Calculated properties

Mg2GeO4 [#12], fixed Mg2SnO4 cell; CAM-B3LYP (remark: doubtful: a control may not isolate what it is meant to, or may not be quite as described); strong optical absorption onset E_onset at 10 μm⁻¹ 8.156 eV; reflectance R at λ = 589 nm 5.228 %; real part of the complex refractive index at 589 nm 1.593; real part of the complex refractive index at 193 nm 1.716; extinction coefficient at 193 nm 0.000; vs measured: unstrained Mg2GeO4 (Fd-3m): refractive index = 1.769 (powder, at 589 nm, grain immersion in white light)
BaSrAgBi [#216]; LDA; strong optical absorption onset E_onset at 10 μm⁻¹ 0.525 eV; reflectance R at λ = 589 nm 52.99 %; real part of the complex refractive index at 589 nm 3.964; extinction coefficient at 589 nm 3.015; real part of the complex refractive index at 193 nm 0.949; extinction coefficient at 193 nm 1.391